Calculations on umangite (Cu3Se2) with rev-vdW-DF2 yield a volume of 17.5 Å³/atom. Measurements on it find a volume of 17.56 Å³/atom (diffraction).
Calculations on Ca3Ti2O7 [Cmc21] with r²SCAN+rVV10 yield a volume of 11.8 Å³/atom.
With r²SCAN, we obtain for orthorhombic Ca3P [Pnma] a volume of 31.0 Å³/atom.
Calculations on rhombohedral BaRaS2 [R-3m] with HSE06 yield a volume of 34.4 Å³/atom.